First-principles data

Calculations on HfPt3S8 (C2/m, no. 12) with HISS yield a calculated band gap of 2.09 eV.
With DD-r²SCANH, we obtain for BaAu2SiS2Se2 (P21212) a calculated band gap of 2.02 eV.
Calculations on the (11-20) face of Y2CN2O2 (P-3m1, no. 164) (3.7 Å thick film) with GGA-PBEsol yield a calculated band gap of 3.55 eV.
Calculations on the (110) face of Tl5Br4I (I4/mmm, no. 139) (13.3 Å thick film) with HSE yield a calculated band gap of 3.11 eV.
With GGA-PBEsol, we obtain for the (110) face of AuNiSb (F-43m, no. 216) (10.6 Å thick film) a calculated band gap of 0.00 eV.
Calculations on the (001) face of orthorhombic LaYO3 (Pnma, no. 62) (8.8 Å thick film) with HSE yield a calculated band gap of 4.50 eV.
Calculations on HfZr5N5 (C2/m) with r²SCAN+SOC yield a calculated band gap of 0.00 eV.
With HSEsol, we obtain for NaCaCoH6 (F-43m) a calculated band gap of 4.31 eV.
Calculations on H2HgNCl (Pmma) with HSE06+D3 yield a calculated band gap of 3.87 eV.
Calculations on the (010) face of Mg6SSe5 (C2/m, no. 12) (5.7 Å thick film) with GGA-PBEsol yield a calculated band gap of 0.18 eV.
Calculations on the (010) surface of Ag5F6 (C2/m) (14.6 Å film) with HSE yield a calculated band gap of 0.00 eV.
With rMGGAC, we obtain for MgZnAgF5 (Cmc21, no. 36) a calculated band gap of 2.43 eV.
With revPBE0, we obtain for Cd6S2SeTe3 (Cm, no. 8) a calculated band gap of 1.99 eV.
With LDA, we obtain for the (100) surface of Pt3In (I4/mmm) (6.1 Å film) a calculated band gap of 0.00 eV. In the lab, bulk Pt3In (Cu3Au type, Pm-3m) shows a band gap of 0 eV (a metal, no gap).
With HSE, we obtain for the (11-20) face of Hg3ZnSe2Te2 (R3m, no. 160) (4.4 Å thick film) a calculated band gap of 2.19 eV.
Calculations on fergusonite CeNbO4 with GGA-PBEsol yield a calculated band gap of 0.00 eV. As measured, it has an optical gap of 3.25 eV (from a fit with excitons, not a Tauc plot, at room temperature, by diffuse reflectance, on a powder).
With M05, we obtain for BaCu2Te2 (Pnma, no. 62) a calculated band gap of 1.85 eV.
Calculations on Mg4NbRh5 (P4/mmm) with LDA yield a calculated band gap of 0.00 eV.
Calculations on the (010) surface of Na2Cu2CrTe4 (C2/m) (4.0 Å film) with HSE yield a calculated band gap of 0.00 eV.
Calculations on the (001) face of CrNi2 (I4/mmm, no. 139) (21.3 Å thick film) with HSE yield a calculated band gap of 0.00 eV.
With HSE, we obtain for the (010) face of Sn2Ge3Te5 (Cm, no. 8) (6.4 Å thick film) a calculated band gap of 0.57 eV.
With HSE, we obtain for the (10-11) surface of Ni2CuSn4 (R-3m) (3.6 Å film) a calculated band gap of 0.00 eV.
With HSE, we obtain for a free-standing 2D crystal of NiS6F2 (C2/m, no. 12) (thickness of 2 layers) (remark: not the ground state; doubtful: the k-points may have missed a band edge, or a crossing of bands) a calculated band gap of 2.49 eV.
With GGA-PBEsol, we obtain for a (100) surface slab of Ag2Sn (t ≈ 7 Å, outermost Sn atoms replaced with In) a calculated band gap of 0.00 eV.